Calculated properties

Formula; Space group; System; Functional; Remark; Result; measured
BaPbTi2O6; No. 123; -; PBEsol; -; "lattice constant a 3.952 Å; lattice constant c 7.890 Å; density 7.228 g/cm³; mean distance to the nearest neighbour 2.130 Å; shortest distance from Ti to its first shell of neighbours 1.945 Å; longest distance from Ti to its first shell of neighbours 2.000 Å"; -
GeSiO4; No. 173; -; PBEsol; -; "lattice constant a 5.087 Å; density 2.743 g/cm³; mean distance to the nearest neighbour 1.638 Å"; -
MgZnO2; No. 187; -; PBEsol; -; "lattice constant a 3.475 Å; lattice constant c 4.281 Å; density 4.513 g/cm³; mean distance to the nearest neighbour 2.006 Å"; -
LiAgNb2O6; No. 146; +2.4% biaxial strain in the (0001) plane; PBE; -; "lattice constant a 5.479 Å; lattice constant c 15.10 Å; density 5.034 g/cm³; mean distance to the nearest neighbour 1.997 Å; shortest distance from O to its first shell of neighbours 1.910 Å; longest distance from O to its first shell of neighbours 1.912 Å"; -
CdGeAs2; No. 43; -; PBE; -; "lattice constant a 8.554 Å; lattice constant b 8.556 Å; lattice constant c 11.48 Å; density 5.294 g/cm³; mean distance to the nearest neighbour 2.531 Å"; CdGeAs2 (amorphous): density 5.35 g/cm³ (298 K)
Mn3Ge; No. 194; -; PBEsol; -; "lattice constant a 5.086 Å; lattice constant c 4.106 Å; density 8.572 g/cm³; mean distance to the nearest neighbour 2.478 Å; shortest distance from Mn to another atom 2.456 Å"; a = 5.36, c = 4.32 Å (hexagonal DO19)
Hf2N2O; No. 8; -; PBEsol; -; "lattice constant a 13.46 Å; lattice constant b 3.241 Å; lattice constant c 8.112 Å; density 11.46 g/cm³; mean distance to the nearest neighbour 2.098 Å; β of the conventional cell 99.97 °"; -
Pt6HfSi2; No. 174; at 9 GPa; PBEsol; -; "lattice constant a 6.759 Å; lattice constant c 3.365 Å; density 17.53 g/cm³; mean distance to the nearest neighbour 2.514 Å; mean distance from the Hf site to its 3 nearest neighbours 2.564 Å"; -
cubic CoZrF6; -; -; r2SCAN; -; "lattice constant a 8.050 Å; density 3.364 g/cm³; mean distance to the nearest neighbour 2.012 Å"; a = 7.989 Å (diffraction)
RuFeCS; No. 31; -; PBEsol; -; "lattice constant a 2.876 Å; lattice constant b 5.490 Å; lattice constant c 5.438 Å; density 7.775 g/cm³; mean distance to the nearest neighbour 2.108 Å"; -
WRuO4; No. 65; +1% biaxial strain in the (010) plane; PBEsol; -; "lattice constant a 6.825 Å; lattice constant b 6.804 Å; lattice constant c 2.807 Å; density 8.891 g/cm³; mean distance to the nearest neighbour 1.964 Å; shortest distance from Ru to its first shell of neighbours 1.989 Å"; -
RbPbI2Br; No. 47; at 1.5 GPa, started as Pmmm; r2SCAN; -; "lattice constant a 4.363 Å; lattice constant b 5.714 Å; lattice constant c 8.340 Å; density 5.002 g/cm³; mean distance to the nearest neighbour 3.230 Å; shortest distance from Pb to another atom 2.857 Å"; -
monoclinic Cr3Te4; -; -3% biaxial strain in the (010) plane; PBE; -; "lattice constant a 13.68 Å; lattice constant b 4.096 Å; lattice constant c 6.762 Å; density 6.629 g/cm³; mean distance to the nearest neighbour 2.723 Å; shortest distance from Te to its first shell of neighbours 2.706 Å"; Cr3Te4 (monoclinic NiAs-derived, ordered Cr vacancies, C2/m): a = 13.985, b = 3.934, c = 6.866 Å (ceramic, 300 K, powder XRD, on the paper's own axes)
t-HfO2; -; -2.4% uniaxial strain along [001]; PBEsol; -; "lattice constant a 3.575 Å; lattice constant c 5.021 Å; density 10.89 g/cm³; mean distance to the nearest neighbour 2.078 Å; shortest distance from Hf to its first shell of neighbours 2.078 Å; longest distance from Hf to its first shell of neighbours 2.078 Å"; unstrained HfO2 (phase not stated): density 10.108 g/cm³ (X-ray diffraction)
W2TiVO8; Immm; -; PBE; not the ground state; "lattice constant a 5.761 Å; lattice constant b 6.646 Å; lattice constant c 6.859 Å; density 7.517 g/cm³; mean distance to the nearest neighbour 1.965 Å; shortest distance from V to its first shell of neighbours 1.926 Å"; -
Ta5NbSb2; No. 115; +1% biaxial strain in the (001) plane; r2SCAN; -; "lattice constant a 5.333 Å; lattice constant c 5.238 Å; density 13.83 g/cm³; mean distance to the nearest neighbour 2.718 Å; shortest distance from Sb to its first shell of neighbours 2.940 Å; longest distance from Sb to its first shell of neighbours 2.979 Å"; -
Ge3Si5; No. 6; -; r2SCAN; -; "lattice constant a 5.518 Å; lattice constant b 3.903 Å; lattice constant c 7.801 Å; density 3.541 g/cm³; mean distance to the nearest neighbour 2.367 Å; β of the conventional cell 90.02 °"; -
LiInOTe; No. 25; -1.6% biaxial strain in the (001) plane; LDA; -; "lattice constant a 3.648 Å; lattice constant b 3.997 Å; lattice constant c 5.504 Å; density 5.490 g/cm³; mean distance to the nearest neighbour 2.247 Å; shortest distance from O to its first shell of neighbours 2.078 Å"; -
MgZnSiGeO6; R3; -1.5% biaxial strain in the (0001) plane; PBE; -; "lattice constant a 4.836 Å; lattice constant c 14.02 Å; density 5.025 g/cm³; mean distance to the nearest neighbour 1.850 Å; shortest distance from Ge to its first shell of neighbours 1.863 Å; longest distance from Ge to its first shell of neighbours 1.954 Å"; -
Pd3Nb2S8; No. 55; -; PBE; -; "lattice constant a 10.79 Å; lattice constant b 14.91 Å; lattice constant c 3.482 Å; density 4.515 g/cm³; mean distance to the nearest neighbour 2.372 Å; shortest distance from Pd to its first shell of neighbours 2.345 Å"; -
Cu3Au-type Pt3Sn; -; -; r2SCAN; -; "lattice constant a 4.030 Å; density 17.87 g/cm³; mean distance to the nearest neighbour 2.849 Å; shortest distance from Pt to its first shell of neighbours 2.849 Å; longest distance from Pt to its first shell of neighbours 2.849 Å"; a = 4 Å (L1_2)
ZrSiC2; No. 156; -1% biaxial strain in the (0001) plane; PBEsol; -; "lattice constant a 3.281 Å; lattice constant c 11.11 Å; density 4.596 g/cm³; mean distance to the nearest neighbour 1.975 Å; shortest distance from Zr to its first shell of neighbours 2.091 Å; longest distance from Zr to its first shell of neighbours 2.253 Å"; -
MgZnSe2; No. 156; +0.8% biaxial strain in the (0001) plane; PBEsol; -; "lattice constant a 4.114 Å; lattice constant c 6.665 Å; density 4.210 g/cm³; mean distance to the nearest neighbour 2.478 Å; shortest distance from Mg to its first shell of neighbours 2.534 Å; longest distance from Mg to its first shell of neighbours 2.583 Å"; -
SnWO5; No. 6; at 10 GPa; PBE; -; "lattice constant a 3.711 Å; lattice constant b 3.727 Å; lattice constant c 6.446 Å; density 7.137 g/cm³; mean distance to the nearest neighbour 1.889 Å; longest distance from O to its first shell of neighbours 2.150 Å"; -